| compound | space group | case | experiment | method | bulk modulus B0 [GPa] |
|---|---|---|---|---|---|
| scheelite-type CaMoO4 | I41/a | - | bulk modulus 80 GPa | PBEsol, Reuss's bound at 300 K, on the crystal relaxed again in that | 76 |
| α-WB | - | - | bulk modulus 381 GPa (powder, radial X-ray diffraction in a diamond anvil cell to 36 GPa) | revPBE+D3 | 369 |
| alpha-La | - | - | bulk modulus 24 GPa (dhcp) | PBE+D3 | 26 |
| GdAlO3 perovskite | Pnma | - | bulk modulus 203 GPa (perovskite, isotropic aggregate) | r2SCANh | 207 |
| rock-salt BaO | Fm-3m | using the r²SCAN-relaxed structure | bulk modulus 70.7 GPa (298 K, adiabatic) | RPA | 77 |
| zircon-type LuPO4 | I4_1/amd | - | bulk modulus 169.3 GPa (Hill average of elastic constants measured by Brillouin scattering) | optB86b-vdW | 156 |
| K2Cd(CN)4 | Fd-3m | - | - | BLYP | 13 |
| C49 ZrSi2 | - | - | - | LAK | 129 |
| rock-salt TaC | Fm-3m | - | bulk modulus 330 GPa | HSE06 | 354 |
| perovskite YTiO3 | - | - | bulk modulus 163 GPa (GdFeO3-type perovskite, isothermal, from high-pressure compression) | SCAN | 195 |
| ZnWO4 (zinc tungsten oxide) | P2/c | - | bulk modulus 145 GPa (wolframite, powder, high-pressure x-ray diffraction) | B3LYP, Reuss's bound, as under hydrostatic pressure | 119 |
| rhombohedral As | - | - | bulk modulus 59 GPa | revPBE+D3, Reuss's bound, as under hydrostatic pressure | 59 |